Computed values

* SmScAs (P4/nmm): DFT-PBE mean atomic volume 23.3 Å3/atom
* Sc5OsSn3 (#193): DFT-r2SCAN formation enthalpy -0.65 eV/atom
* Ba3Ni2Tc2O12 (#160): r²SCAN+U calculated density 6.07 g cm⁻³
* Ac2NiMnO6 (#148): DFT-HSE06 mean atomic volume 12.0 Å3/atom
* BaPdGe (#198): DFT-r2SCAN calculated density 6.67 g cm⁻³, decomposition energy ΔE_d (compound minus competing phases) -102 meV per atom, cohesive energy of the solid 4.16 eV/atom, DOS at the Fermi level 0.22 per eV per atom
* SrAu2S2 (#141): r²SCAN+rVV10 theoretical band gap 1.80 eV
* Be2HCl3 (#63): r²SCAN+rVV10 formation enthalpy -1.26 eV/atom
* Y2Cr2O7 (#88): r²SCAN+U calculated density 5.32 g cm⁻³, decomposition energy ΔE_d (compound minus competing phases) 38 meV per atom
* GeAs2Te4 (#166): DFT-r2SCAN r2SCAN-calculated ε_inf 73.44
* Be4Cr3O13 (#81): DFT-r2SCAN calculated density 2.07 g cm⁻³, decomposition energy ΔE_d (compound minus competing phases) 74 meV per atom, cohesive energy of the solid 5.26 eV/atom
* CuB4O7 (#63): DFT-r2SCAN magnetic moment per atom 0.00 μB per atom
* La2MgSn2 (#127): DFT-r2SCAN formation enthalpy -0.80 eV/atom
* ZnAl2S4 (#82): r²SCAN+rVV10 calculated density 2.86 g cm⁻³, decomposition energy ΔE_d (compound minus competing phases) 21 meV per atom, cohesive energy of the solid 4.27 eV/atom [expt.: ZnAl2S4 (wurtzite, P63mc): density 2.727 g/cm³ (calculated from lattice parameters)]
* τ-boride Ni20AlB14: DFT-r2SCAN calculated density 7.59 g cm⁻³, cohesive energy of the solid 5.52 eV/atom, DOS at the Fermi level 0.62 per eV per atom
* Cr2SnS4 (#74): DFT-r2SCAN magnetic moment per atom 0.86 μB per atom
* layered perovskite BaSmCo2O5 (#123): r²SCAN+U (remark: 4f moments left out) magnetic moment per atom 0.00 μB per atom
* LuNi2Bi (#216): DFT-r2SCAN magnetic moment per atom 0.00 μB per atom
* Cs3LiPt2Se4 (Immm): vdW-DF-cx magnetic moment per atom 0.00 μB per atom
* grattarolaite (Fe3O3(PO4)) (R3m): DFT-PBE max. atomic moment 3.46 μ_B, J_s 0.00 T, energy gain of the FM state over the most stable alternative spin configuration -370.2 meV per magnetic atom [expt.: ordered moment 4.14 μB (rhombohedral, for Fe, neutron powder diffraction)]
* Li3Co2GaO6 (#164): r²SCAN+U rigidity modulus 100 GPa, Young's modulus E 248 GPa
* CoO2 (#122): DFT-r2SCAN max. atomic moment 2.60 μ_B, J_s 0.00 T, energy gain of the FM state over the most stable alternative spin configuration -549 meV per magnetic atom
* GeS2 (#122): DFT-HSE06 theoretical band gap 3.70 eV [expt.: GeS2 (phase not stated): band gap 3.4 eV]
* NaB2CN (Pmma): the RPA on the volume (on PBEsol's orbitals) RPA equilibrium volume 10.54 Å3/atom
* LuRu2 (#227), (111) slab: DFT-r2SCAN surface formation energy 2.20 J/m2
* Hg4O3Br (#2): r²SCAN+rVV10 magnetic moment per atom 0.00 μB per atom
* ordered BaCd0.5Zn0.5OS (#119): DFT-r2SCAN magnetic moment per atom 0.00 μB per atom
* La2MnCo6 (#141): DFT-PBE max. atomic moment 3.81 μ_B, J_s 0.91 T, magnitude of the spin polarisation P at the Fermi energy 81 %, energy gain of the FM state over the most stable alternative spin configuration 35 meV per magnetic atom
* FeNiAl2Si (#156): DFT-r2SCAN formation enthalpy -0.38 eV/atom
* Y3Th3O4Te10 (#38): r²SCAN+rVV10 formation enthalpy -2.12 eV/atom
* Nowotny–Juza LiZnN: the RPA on formation and cohesion (on PBEsol's orbitals) cohesive energy E_coh from ACFDT-RPA 2.81 eV/atom, ΔE_f^RPA -0.36 eV/atom [expt.: formation enthalpy -137 kJ/mol, or -0.475 eV/atom (powder, high-temperature oxide melt drop solution calorimetry)]
* TiSi2O6 (#15): DFT-r2SCAN magnetic moment per atom 0.00 μB per atom
* MgCuAs (#25): DFT-r2SCAN calculated density 5.12 g cm⁻³, cohesive energy of the solid 3.12 eV/atom, DOS at the Fermi level 0.398 per eV per atom